Calculated properties

Within HSE, Li2SrPbP2 (space group P-3m1) is found to have a V/N of 21.2 Å³ per atom.
Within SevenNet-l3i5 (machine-learned potential), PtRuP (space group F-43m, No. 216) is found to have a Hill shear modulus of 38.42 GPa, a Young's modulus E in the Hill approximation of 109.2 GPa, a c11 of 305.7 GPa, a c12 of 194.2 GPa, a c44 of 29.82 GPa and a Hill-averaged Poisson ratio of 0.421.
SnAlY6C2 (space group Fm-3m, No. 225) was studied in r²SCAN+SOC, where its electronic DOS in a window of about ±0.2 eV centered on the Fermi energy equals 0.283 states/eV per atom.
Within PET-MAD-S 1.6 (machine-learned potential), Cd2MgS2Se (space group I-4m2, No. 119) is found to have a V/N of 25.5 Å³ per atom.
PbSi6C7 (space group I-4m2, No. 119) was studied in r²SCAN (remark: without LO-TO splitting), where its highest optical phonon frequency at Γ equals 912 cm-1.
Within r²SCAN, In2Al2P3As (space group P-4m2) (on the lattice of In2Ga2P3As) (remark: without LO-TO splitting) is found to have a highest optical phonon frequency at Γ of 424 cm-1.
Within r²SCAN+D4, InAgSe2 (space group R-3m, No. 166) (+1.5% biaxial strain in the (11-20) plane) is found to have an electronic DOS in a window of about ±0.2 eV centered on the Fermi energy of 0.213 states/eV per atom, a mean carrier speed at the Fermi energy of 3.416 10⁵ m/s, a strain energy per atom of 3.357 meV per atom and an average in-plane normal stress (+ tensile, − compressive) of 1.587 GPa.
Nb2V2Au3 (space group P3m1) was studied in GGA-PBEsol (remark: not the ground state), where its electronic DOS in a window of about ±0.4 eV centered on the Fermi energy equals 1.113 states/eV per atom, its electron spin polarization in an energy window around E_F equals 5.83 %, its Hill shear modulus equals 52.04 GPa, its Young's modulus E in the Hill approximation equals 141.7 GPa, its highest Gamma-point phonon wavenumber of the calculated cell equals 273.6 cm-1 and its Hill-averaged Poisson ratio equals 0.361.
Within r²SCAN, Mg2CdZnO4 (space group R3m) is found to have an a-axis length of 3.063 Å, a c-axis length of 30.49 Å, a calculated density of 5.842 g/cc and a mean nearest-neighbour distance of 2.148 Å.
Within GGA-PBEsol, Ga (space group Cmcm, No. 63) (at 9 GPa) (remark: doubtful) is found to have a b lattice parameter of 7.840 Å. Experimentally, Ga (Cmcm) has a = 2.9, b = 8.13, c = 3.17 Å (257 K, diffraction, on the paper's own axes).
Within LDA, Zn4MgTe4S (space group I-4, No. 82) is found to have a calculated minimum direct band gap of 1.458 eV.
Within PET-OMAD-S+D3(BJ) (machine-learned potential), Sb2Se2Te (space group C2/m, No. 12) is found to have a V/N of 26.3 Å³ per atom. Measurements on Sb2Se2Te (R3m) find a volume of 28.79 Å³/atom (diffraction).